We ran PBEsol on LaO6Sr2Ta in C2/m and found that its mean electron mass is 0.76 electron masses.

When face-centered tetragonal indium metal (uniaxial [001] strain of -1%) is calculated with LDA, the density of states within about 0.2 eV of the Fermi level is 0.442 states/eV per atom, the mean Fermi velocity is 14.78 10⁵ m/s, the Drude plasma energy (mean over directions) is 10.31 eV, the Drude plasma energy (in the basal plane) is 10.23 eV, the Drude plasma energy (along c) is 10.47 eV and the resistivity times mean free path, ρλ (mean over directions) is 7.331 10⁻¹⁶ Ω m². In the lab, unstrained In (I4/mmm) shows a plasma energy of 10.9 eV (unrestricted Drude plus two-Lorentz fit).

When BeMg3Se2Te2 in Pmm2 is calculated with HSE12s, the computed smallest direct gap is 2.887 eV.

When Ba2LaO6Ta in R-3 ((0001) in-plane biaxial strain of -2%) is calculated with vdW-DF2, the volume is 17.0 Å³ per atom.

When LaS2Y in P4/mmm is calculated with HISS, the volume is 23.1 Å³ per atom.

When HfPt4Se9Te in P3m1 is calculated with HSE06+D3(BJ), the volume is 20.4 Å³ per atom.

We ran r²SCAN+D4 on ordered Sr0.5Ca0.5Se2 in P2/c and found that its hole mass (harmonic mean over directions) is 0.529 m_e.

When BaPtTe in I41md is calculated with mBEEF (remark: doubtful: so small a gap may close between the k-points), the computed band gap is 0.06 eV.